First-principles data

| formula | symmetry | system | measured | method | calculated max. energy gap near E<sub>F</sub> [eV] | calculated gap between the highest occupied and lowest unoccupied levels [eV] |
|---|---|---|---|---|---|---|
| ordered In<sub>0.5</sub>Ga<sub>0.25</sub>Al<sub>0.25</sub>N | I-4 | neutral Ga<sub>In</sub> (site 1 of 2), periodic cell with 32 atoms | - | PBE | 1.186 | 1.186 |
| ordered Li<sub>3</sub>OCl<sub>0.5</sub>Br<sub>0.5</sub> | P4/mmm | - | - | PBEsol+U | 4.653 | 4.653 |
| ordered Ga<sub>0.5</sub>Al<sub>0.5</sub>As | P3m1 | Mg<sub>Al</sub> (site 3 of 3), site fraction 1/9 | - | PBE | 0.776 | 0.000 |
| aluminum antimonide | - | - | band gap = 1.6 eV | PBEsol | 1.185 | 1.185 |